At the HSE06 hybrid DFT level, Sn2ZrPbO6 (P4mm, #99) (P = 2.5 GPa) shows a computed band gap of 2.7 eV.
According to vdW-DF3-opt1, WPt5 (P4/mmm, #123) (P = 10 GPa) has a computed band gap of 0.0 eV.
According to MS2, BaAg2SnSe3Te (P1, #1) ((001) biaxial strain, ε = -1%) has a computed band gap of 0.4 eV.
Experiment gives AgCNS (C2/c) a band gap of 3.4 eV (powder, nanostructure, diffuse reflectance). At the HSE06 hybrid DFT level, AgCNS (C2/c, #15) (+1.5% [100] uniaxial strain) shows a computed band gap of 3.5 eV.
At the DFT-LDA level, ordered Zr0.5Ti1.5Ge (Fmm2, #42) (+1.6% [100] uniaxial strain) shows a computed band gap of 0.0 eV.
According to GW (G0W0@HSE06), ordered In0.5Ga0.5BAs2 (P1, #1) has a computed band gap of 0.9 eV.
In experiments on unstrained CuCNS (beta, hexagonal (rhombohedral), R3m), the band gap is 3.6 eV (powder, UV-visible absorption). According to HSEsol, beta-CuCNS (R3m, #160) ((10-10) biaxial strain, ε = -3%) has a computed band gap of 3.2 eV.
At the DFT-LDA level, Cs6OSe2 (P-3m1) shows a computed band gap of 2.0 eV.
According to HSE06 hybrid DFT, Ti2Ni2Au (P4/mbm, #127) has a computed band gap of 0.0 eV.
According to HSE12, MnHfSb2 (P-3m1, #164) has a computed band gap of 0.0 eV.
According to vdW-DF-C09, a two-dimensional (2D) nanosheet of indium(II) selenide (+1.6% uniaxial strain along the shortest lattice vector) has a computed band gap of 1.4 eV.
According to HSE06 hybrid DFT, Ti3Ru3Si2Ge (P-6, #174) has a computed band gap of 0.0 eV.
At the evGW0@r2SCAN level, MgHg3S4 (R3m) shows a computed band gap of 0.8 eV.
At the HISS level, C16H8Br8GaS4Se8 (C2/c, #15) (-1% [001] uniaxial strain) shows a computed band gap of 0.0 eV.
Experimentally, unstrained Cu2ZnSiTe4 (stannite, I-42m) has a band gap of 1.47 eV (300 K, direct). At the HSE06 hybrid DFT level, stannite Cu2ZnSiTe4 (I-42m) (+3% biaxial strain in the (110) plane) shows a computed band gap of 0.7 eV.
At the HSE06 hybrid DFT level, ordered Cd0.6Hg0.4Se0.2Te0.8 (R3m, #160) shows a computed band gap of 0.6 eV.